Simulation summary

AlIn2GaSe4, 2D slab by PBE+D3(BJ) (remark: doubtful) -> ionization energy 5.97 eV
(001)-oriented RuCo4 surface [C2/m, No. 12], film 10.5 angstroms in thickness by PET-OMat-S (machine-learned potential) -> surface energy per unit area 2.69 J m-2
digallium trisulfide [R-3c, No. 167] by DFT (PBE) -> volume 18.7 Å3/atom [measured: Ga2S3 (Cc): volume 21.34 Å³/atom (294 K, diffraction)]
beta-niobium subnitride by DFT (PBE) -> ΔEf -0.96 eV atom⁻¹ [measured: formation enthalpy -255.6 kJ/mol (298.15 K, combustion bomb calorimetry)]
RbAuS [Cmcm], (100) surface, 9.9 Å film by PW91 (remark: doubtful: it includes the strain energy of another functional's geometry) -> surface energy per unit area 0.15 J m-2
TaNbAsP [Imm2, No. 44] by DFT (PBE) -> ΔEf -0.79 eV atom⁻¹
SnSi5C6 [Cm, No. 8], B incorporated on the C sublattice (B_C) (site 4 of 6), substituted fraction x = 1/12 by PET-OMat-S+D3(BJ) (machine-learned potential) -> substitution energy E_sub 1.54 eV
GaAlAs2 [P3m1], (11-20) surface, 4.0 Å film by HSE06@PBE -> conduction band minimum below the vacuum level 3.44 eV
CsCNO [Pnma], (100) surface, 11.7 Å film by DFT (PBE) -> conduction band minimum below the vacuum level 0.92 eV
LiBeAs [P4/nmm] by PBE0@PBE -> calculated min. direct gap 2.616 eV
(100)-oriented TaVN2 surface [Imm2, No. 44], film 8.5 angstroms in thickness by DFT (PBEsol) -> surface energy per unit area 3.45 J m-2
Si2CGe [P3m1, No. 156], B incorporated on the C sublattice (B_C) (site 2 of 2), B doping level: 25% by DFT (PBEsol) -> mean density of states in a window of roughly ±0.4 eV centred on EF 0.169 states/eV per atom